First-principles data

formula; space group; system; method; electron work function [eV]; measured
trigonal Nb2Ti (0001) surface; P-3m1; -; r2SCAN+rVV10; 3.5; -
orthorhombic GaPd2 (210) surface; Pnma; -; r2SCAN; 4.7; -
PtZn4; I4/m; (231) surface; r2SCAN; 4.4; -
1T-niobium diselenide (0001) surface; -; -; r2SCAN+rVV10; 5.1; NbSe2 (P63/mmc): work function 5.9 eV
monoclinic Al5Zr2Si (31-2) surface; C2/m; -; r2SCAN; 4.1; -
rhombohedral In2NaN2 (0001) surface; R-3m; -; r2SCAN+rVV10; 3.0; -
cubic Sc2CuTe4 (310) surface; Fd-3m; -; r2SCAN; 5.2; -
orthorhombic cobalt dioxide (CoO2); Pnma; (101) surface plane; r2SCAN; 6.6; -
CrB-type manganese monoboride (010) surface; -; -; r2SCAN; 3.7; -
TiRe2Al; Fm-3m; (210) surface; r2SCAN; 4.0; -
Y2BC2; I4/mmm; (001) surface; PBEsol; 3.0; -
orthorhombic Al9Co2Sr (010) surface; Cmc2_1; ISPIN = 1; r2SCAN; 3.2; -
orthorhombic InCo2P (001) surface; Pmmn; ISPIN = 1; PBEsol; 3.6; -
tetragonal Nb2MgSi2 (211) surface; P4/mbm; -; r2SCAN; 4.2; -
tetragonal Be2Pt2Mg (100) surface; P4_2/mnm; -; PBEsol; 3.5; -
orthorhombic TaTiO4 (100) surface; Cmm2; -; r2SCAN; 4.2; -
tetragonal Cu4Pt (110) surface; I4/m; -; r2SCAN; 4.4; -
tetragonal YTe2 (111) surface; P4/nmm; -; r2SCAN+rVV10; 4.5; -
tetragonal CuHf (102) surface; P4/nmm; -; r2SCAN+D4; 4.1; -
RbTaN2; I-42d; (101) surface; r2SCAN; 3.1; -
triclinic K2GeH2 (001) surface; P-1; -; r2SCAN; 2.5; -
orthorhombic Pd3LiH4 (010) surface; Pbam; -; PBEsol; 4.1; -
orthorhombic WNb3 (010) surface; Cmme; -; r2SCAN; 4.6; -
orthorhombic ScCuCsTe3 (010) surface; Cmcm; -; r2SCAN+rVV10; 2.2; -
hexagonal Sc2H2S (10-12) surface; P6_3/mmc; -; r2SCAN; 3.2; -
hexagonal SnAu2Th (11-20) surface; P6_3/mmc; -; r2SCAN; 4.1; -
MgHf5N6; C2/m; (131) surface; r2SCAN; 1.9; -
tetragonal Sn2Ag2Ba (101) surface; I4/mmm; -; r2SCAN; 2.7; -
hexagonal tantalum monocarbide (TaC); P6_3/mmc; (10-12) surface plane; r2SCAN; 4.3; TaC (Fm-3m): work function 3.8 eV
monoclinic titanium tritelluride (TiTe3); P2_1/m; (10-2) surface plane; r2SCAN+rVV10; 4.6; -
rhombohedral MgSi10C10 (11-20) surface; R3m; -; r2SCAN; 5.2; -
tetragonal GaIn (100) surface; P4/mmm; -; r2SCAN+rVV10; 4.1; -